Calculated properties

r2SCAN+D3(BJ) run on oxammite (C₂H₁₀N₂O₅) (remark: doubtful: two programs disagree under rVV10) finished: c-axis length = 3.647 angstrom; vs experiment: a = 8.027, b = 10.298, c = 3.816 Å (diffraction, on the paper's own axes)
DFT (PBEsol) run on Cu₂Pt (P-3m1) finished: bulk modulus B = 207 GPa
HSE06 hybrid DFT run on MgScAl₆ (P4/mmm), -0.5% (001) biaxial strain finished: near-Fermi-level density of states (DOS, window half-width ≈ 0.2 eV) = 0.281 states/eV per atom
PET-OMat-S+D3(BJ) (machine-learned potential) run on CH2ClI (Pna21), +0.5% biaxial strain in the (001) plane finished: energy relative to the unstrained structure = 0.037 meV/atom, average in-plane stress (tensile positive) = 0.049 GPa
MS1 run on LaNi4Sb2 (R-3m) finished: near-Fermi-level density of states (DOS, window half-width ≈ 0.2 eV) = 0.691 states/eV per atom
DFT (PBEsol) run on Be₄Mg₂SeTe₅ (Cm), at 1 GPa finished: calculated minimum direct band gap = 1.990 eV
r2SCAN meta-GGA run on Ba₃Sc₂Bi₄ (C2/m), +1.5% (100) biaxial strain finished: V/N = 40 A^3/atom
r2SCAN+D3(BJ) run on C₄H₆N₂O₄ (P-1), at 1 GPa (remark: doubtful) finished: CBM effective mass = 5.04 m₀
GW (G₀W₀@r2SCAN) run on In₂GaBNP₃ (P1), -1% (010) biaxial strain finished: calculated band-gap energy = 0.7 eV
r2SCAN-L run on Pb₂NbN₃ (C2/c) finished: calculated band-gap energy = 1.4 eV
WC run on Hf2Mn4Al3 (P-3m1), spins ferromagnetic finished: calculated band-gap energy = 0.0 eV
DFT-LDA run on NaCl-type InAs finished: near-Fermi-level density of states (DOS, window half-width ≈ 0.2 eV) = 0.550 states/eV per atom, mean Fermi speed = 8.704 10⁵ m/s
DFT-LDA run on CsCl-type SrTe (Pm-3m), at 1 GPa finished: median optical transition energy = 4.092 eV
WC run on FeCoC (P2/m), UUDD spin arrangement finished: net magnetic moment μ = 0.0 μ_B/atom
HSE06+D3 run on Al2TeSe4 (C2/m) finished: mean distance d_avg of the 4 nearest atoms from the Al site = 2.417 angstrom
HISS run on Nb₃Mo₁₃ (Amm2), at 5 GPa finished: near-Fermi-level density of states (DOS, window half-width ≈ 0.4 eV) = 0.401 states/eV per atom